DFT results

| Formula | Symmetry | Functional | Volume [Å³/atom] | measured |
|---|---|---|---|---|
| Pd$_5$Tb$_2$Ge$_2$ | No. 123 | r2SCAN meta-GGA | 17.7 | - |
| SnScH | No. 63 | r2SCAN meta-GGA | 16.3 | - |
| GaInCuAgTe$_4$ | No. 82 | HSE06+D3 | 29.1 | - |
| NpNa$_4$O$_5$ | No. 87 | r²SCAN+U | 12.9 | volume = 13.10 Å³/atom (298 K, diffraction) |
| YPd3Al2 | P63/mmc | r²SCAN+rVV10 | 17.0 | - |
| Ti$_2$ScN$_2$ | No. 166 | r²SCAN+rVV10 | 11.9 | - |
| V$_3$ScO$_9$ | No. 11 | HSE06 hybrid DFT | 11.5 | - |
| B2 IrY | - | revTPSS | 19.6 | volume = 19.65 Å³/atom (diffraction) |